{"compound": "NbTaO₅", "space_group": "#26", "system": "+1.5% [010] uniaxial strain, lateral dimensions fixed", "method": "AM05", "remark": "doubtful", "hole mass (harmonic mean over directions) [m_e]": 4.956}
{"compound": "PtNi", "space_group": "#187", "system": "+1.2% strain applied along the [0001] axis", "method": "PET-OMat-S (machine-learned potential)", "energy relative to the unstrained cell [meV/atom]": 1.450, "uniaxial stress, positive in tension [GPa]": 2.875}
{"compound": "ordered InTe₀.₅S₀.₅", "space_group": "#166", "method": "PET-OMat-S (machine-learned potential)", "shear modulus (Hill average) [GPa]": 12.73, "Young's modulus (Hill average) [GPa]": 35.00, "elastic constant C11 [GPa]": 68.74, "elastic constant C12 [GPa]": 42.48, "elastic constant C13 [GPa]": 36.99, "elastic constant C33 [GPa]": 54.29}
{"compound": "GaIn₃NSb₃", "space_group": "#25", "method": "SCAN", "density of states within about 0.2 eV of the Fermi level [states/eV per atom]": 0.179}
{"compound": "PtTiS₂Se₂", "space_group": "#164", "method": "GFN1-xTB (tight binding)", "remark": "doubtful: it relaxed to a cell whose proportions differ from the given one's by over 8%", "lowest optical phonon at the zone centre (negative if imaginary) [cm⁻¹]": -28.94}
{"compound": "3C-AlN", "system": "-1% equibiaxial strain in (111)", "experiment": "unstrained AlN (P63mc): volume 10.43 Å³/atom (diffraction)", "method": "r2SCAN", "volume [Å³ per atom]": 10.3}
{"compound": "Ga3AlO6", "space_group": "Cm", "system": "+2% uniaxial strain along [010]", "experiment": "Al0.5Ga1.5O3 (alloy, monoclinic beta, C2/m): band gap 5.15 eV (film, XPS energy loss onset)", "method": "HSE06@PBE", "calculated smallest direct gap [eV]": 4.528}
{"compound": "alpha-In₂CdSe₄", "system": "+0.5% equibiaxial strain in (001)", "method": "PBEsol", "hole mass (harmonic mean over directions) [m_e]": 0.773, "energy relative to the unstrained cell [meV/atom]": 0.190, "mean in-plane stress, positive in tension [GPa]": 0.252}
{"compound": "ordered Ba₀.₇₅Sr₀.₂₅Si₂", "space_group": "#65", "system": "-1.6% equibiaxial strain in (001)", "method": "PBE", "density of states within about 0.4 eV of the Fermi level [states/eV per atom]": 0.495}
{"compound": "Ga₂InAlS₆", "space_group": "#146", "method": "PBEsol", "volume [Å³ per atom]": 18.7}
{"compound": "PtNiTe2", "space_group": "R3m", "method": "LDA", "density of states within about 0.2 eV of the Fermi level [states/eV per atom]": 0.508, "mean Fermi velocity [10⁵ m/s]": 6.949}
{"compound": "IrCrLa", "space_group": "#4", "method": "PBE", "largest spin moment on one atom [μB]": 2.330}
{"compound": "NbTiO₄", "space_group": "#115", "method": "PBEsol", "net magnetic moment [μB per atom]": 0.15}
{"compound": "H", "space_group": "#139", "system": "+2.4% [001] uniaxial strain, lateral dimensions fixed", "experiment": "unstrained H2 (solid, P63/mmc): band gap 15.0 eV (solid molecular hydrogen)", "method": "GW (G₀W₀@LDA)", "calculated smallest direct gap [eV]": 15.29}
{"compound": "ordered AgCl₀.₈Br₀.₂", "space_group": "#12", "system": "-1.5% equibiaxial strain in (001)", "method": "MACE-MPA-0 (machine-learned potential)", "energy relative to the unstrained cell [meV/atom]": 0.963, "mean in-plane stress, positive in tension [GPa]": -0.456}
{"compound": "CdPbF₄", "space_group": "#123", "system": "+3% strain applied along the [110] axis", "method": "SevenNet-l3i5 (machine-learned potential)", "volume [Å³ per atom]": 16.0}
{"compound": "PbSiC2", "space_group": "P3m1", "system": "-2% biaxial strain in the (0001) plane", "method": "GW (G₀W₀@PBEsol)", "calculated smallest direct gap [eV]": 1.002}
{"compound": "NbMoN2", "space_group": "P3m1", "method": "r²SCAN+rVV10", "calculated band gap [eV]": 0.00}
{"compound": "K4ZnP2", "space_group": "R-3m", "method": "SevenNet-l3i5 (machine-learned potential)", "lowest optical phonon at the zone centre (negative if imaginary) [cm⁻¹]": 53.45}
{"compound": "PtLa₂Si₆", "space_group": "#38", "system": "-2.4% equibiaxial strain in (001)", "method": "PBEsol", "longest distance from La to its first shell of neighbours [Å]": 3.385, "strain normal to the (001) plane [%]": 1.543}
{"compound": "CoPtB₂", "space_group": "#31", "method": "LDA", "remark": "doubtful: it includes the strain energy of another functional's geometry", "formation energy [eV per atom]": -0.26}
{"compound": "HfGeO₄", "space_group": "#119", "method": "CHGNet 0.3.0 (machine-learned potential)", "elastic constant C44 [GPa]": 14.44, "Poisson's ratio (Hill average)": 0.422, "longitudinal speed of sound in a polycrystal [km/s]": 5.707, "transverse speed of sound in a polycrystal [km/s]": 2.101, "elastic Debye temperature [K]": 305.0}
{"compound": "L12 FePd₃", "space_group": "#221", "experiment": "saturation moment per atom 1.09 μB (experimental moment per formula unit)", "method": "revPBE", "net magnetic moment [μB per atom]": 1.07}
{"compound": "MgGeN₂", "space_group": "#14", "system": "-1% equibiaxial strain in (010)", "method": "revTPSS", "volume [Å³ per atom]": 12.2}